Computed values

Task: estimate the PBEsol result for brownmillerite Ba2In2O5 (-1% (001) biaxial strain).
Answer: wavenumber of the lowest-lying optical phonon at the Brillouin zone centre (negative if imaginary) 77.36 cm⁻¹

Q: What does r2SCAN give for rhombohedral ZnInAsS (R3m)?
A: The hole eff. mass (directional harmonic avg.) is 0.153 mₑ.

Q: What does r2SCAN give for hexagonal Hf4AlSiC2 (P-6m2) (fixed Ti4AlSiC2 cell)?
A: The D(E) averaged from about 0.2 eV below to about 0.2 eV above E_F is 0.305 states/eV per atom.

Task: estimate the MACE-MPA-0 (machine-learned potential) result for Cd2YSbO6 (R3).
Answer: ΔH_f -2.01 eV/atom

Q: What does PET-MAD-S 1.6 (machine-learned potential) give for Ga8PAs3Sb4 (R3m)?
A: The Voigt–Reuss–Hill shear modulus is 36.20 GPa, the Hill-averaged Young's modulus is 89.74 GPa, the elastic constant C11 is 109.8 GPa, the elastic constant C12 is 33.50 GPa, the elastic constant C13 is 26.83 GPa and the elastic constant C33 is 123.4 GPa.

Task: estimate the BEEF-vdW result for orthorhombic CaFe2Si2 (Fmmm).
Answer: D(E) averaged from about 0.4 eV below to about 0.4 eV above E_F 0.850 states/eV per atom, spin polarisation in the vicinity of the Fermi level -45.04 % and maximum atom-resolved spin moment 0.961 μB

Q: What does r2SCAN give for CuAu-ordered CuInS2 (+3% (110) biaxial strain)?
A: The wavenumber of the lowest-lying optical phonon at the Brillouin zone centre (negative if imaginary) is 65.58 cm⁻¹.

Q: What does HSE06 give for tetragonal B3N2As (I-4m2) (under 2.5 GPa)?
A: The calculated bandgap is 1.72 eV.

Q: What does BEEF-vdW give for CsScTe2 (P63/mmc)?
A: The calculated E_g (direct) is 1.440 eV.

Task: estimate the HSE06 result for cubic ordered MgS0.25Se0.75 (Pm-3m) (uniaxial ε_[001] = -1.5%, ε_⊥ = 0).
Answer: calculated E_g (direct) 2.799 eV

Q: What does r²SCAN+rVV10 give for trigonal Al4N3P (P3m1) (under 6 GPa)?
A: The calculated bandgap is 0.00 eV.

Task: estimate the SevenNet-0+D3(BJ) (machine-learned potential) result for monoclinic KLiMg3O4 (Cm).
Answer: ΔH_f -2.37 eV/atom

Task: estimate the PBE0 result for trigonal Ga3AlPAs3 (P3m1) (+2% (0001) biaxial strain).
Answer: calculated bandgap 2.01 eV

Q: What does r2SCAN give for monoclinic ZrSe2 (P2_1/m)?
A: The avg. 1NN shell distance (Se site) is 2.776 Å.

Q: What does PBEsol+D3(BJ) give for Cu3Zn2Al (Cmmm) (remark: doubtful: it includes the strain energy of another functional's geometry)?
A: The ΔH_f is -0.16 eV/atom.

Task: estimate the AM05 result for tetragonal Mn3Pt2 (P4/mmm) (ε_[100] = -2%, uniaxial) (remark: not the ground state; doubtful).
Answer: net magnetization 1.73 μB per atom

Measurements on unstrained LuVO4 (I41/amd) find a band gap of 3.76 eV (optical absorption).
Task: estimate the HSE06 result for zircon-type LuVO4 (I41/amd) (+1.2% uniaxial strain along [001]).
Answer: calculated bandgap 4.44 eV

Task: estimate the rVV10 result for monoclinic Bi2P2Te4IBr3 (Cm).
Answer: compression modulus 24 GPa

Task: estimate the PBEsol result for trigonal SrPtWO6 (P312).
Answer: compression modulus 101 GPa

Task: estimate the HSE06 result for rhombohedral Ti4W (R-3m) (remark: without LO-TO splitting).
Answer: highest optical phonon frequency at Γ 272 cm⁻¹

Task: estimate the PBEsol result for tetragonal MgBeGe2P4 (I-4).
Answer: average volume per atom 19.5 Å3/atom

Q: What does PBEsol give for monoclinic ordered Sr0.75Ca0.25Se2 (P2) (ε_[001] = +0.8%, uniaxial)?
A: The calculated E_g (direct) is 0.393 eV.

Task: estimate the SevenNet-0 (machine-learned potential) result for Y5Zn (P4/mmm).
Answer: compression modulus 46 GPa

When Sn (white, I41/amd) is measured, the thermal conductivity is 0.67 W/(cm K), or 67 W/(m K) (300 K).
Q: What does r2SCAN give for orthorhombic Sn (Pbam) (remark: metallic, and in good metals electrons carry most of the heat; the lattice part leaves out scattering by electrons, so may be too high)?
A: The wavenumber of the lowest-lying optical phonon at the Brillouin zone centre (negative if imaginary) is 29.54 cm⁻¹, the isotropic average of the lattice thermal conductivity tensor at 300 K is 6.977 W/(m K) and the lattice thermal conductivity (κ_xx + κ_yy + κ_zz)/3 at 300 K with one isotope per element is 7.144 W/(m K).

Q: What does r²SCAN+SOC give for orthorhombic BaCu4Sb2 (Cmmm)?
A: The ΔH_f is -0.30 eV/atom.

Task: estimate the AM05 result for orthorhombic Fe2Pd4CuPt (Cmmm) (under 16 GPa).
Answer: net magnetization 0.94 μB per atom

Q: What does r2SCAN give for HfMoP (P-62m) (on the lattice of HfTiP)?
A: The average nearest-neighbor distance is 2.592 Å and the mean bond length between the Mo site and its 12 nearest neighbours is 2.831 Å.

Q: What does PBEsol give for rhombohedral BaZnInSn (R3m)?
A: The average volume per atom is 29.1 Å3/atom.

Task: estimate the HSE06 result for tetragonal Ni4ZnAl3 (P4/mmm).
Answer: D(E) averaged from about 0.2 eV below to about 0.2 eV above E_F 0.301 states/eV per atom

Task: estimate the PBEsol result for tetragonal La2Cr2O3S2 (I4/mmm) (remark: not the ground state).
Answer: net magnetization 0.40 μB per atom

Q: What does r2SCAN give for hexagonal LiO (P63/mmc) (-1% uniaxial strain along [11-20])?
A: The avg. transverse strain ε_T is 0.198 %.

Q: What does r2SCAN give for rhombohedral BaPbTe2 (R-3m)?
A: The θ_D from elastic constants is 172.4 K.